Calculated properties

GGA-PBEsol gives anhydrite (CaSO₄) (space group Cmcm, #63) (+0.5% biaxial strain in the (100) plane) a static dielectric constant of 7.2. In the lab, unstrained CaSO4 (anhydrite, Cmcm) shows a static permittivity of 6.3 (electromagnetic well-logging value).
GGA-PBEsol predicts that TaMn2B6 (space group P6/mmm) has a net spin moment of 0.36 μ_B/atom.
GGA-PBEsol predicts that fluorite-type LuH₂ (-1% biaxial strain in the (111) plane) has a frequency of the lowest Γ-point optical mode (negative values denote imaginary frequencies) of 1004 cm-1.
LDA gives fcc Pt an a-axis lattice constant of 3.894 angstrom, a mass density of 21.95 g/cm^3 and a mean nearest-neighbour (NN) spacing of 2.753 angstrom. When Pt (Fm-3m) is measured, a = 3.92 Å (fcc) and the density is 21.5 g/cm³ (cubic, 298 K).
GGA-PBEsol gives CuLaOSe (space group P4/nmm, #129) (+1% uniaxial strain along [100]) (remark: without LO-TO splitting) an ω_max(Γ) of 433 cm-1.
GGA-PBE predicts that magnetite (Fe₃O₄) (+1.6% biaxial strain in the (001) plane) (remark: doubtful: the average over energy may be far from the value at the Fermi level itself, and can even change the other way) has a spin polarisation in the vicinity of the Fermi level of -70.40 %.
PW91 predicts that ZrSiO₄ (space group P2₁, #4) (on the lattice of ZrTiO4) (remark: doubtful) has an orientationally averaged effective hole mass (harmonic average) of 2.022 m_0.
GGA-PBE predicts that Sr2RuHfO6 (space group P4/mmm) has a net spin moment of 0.20 μ_B/atom.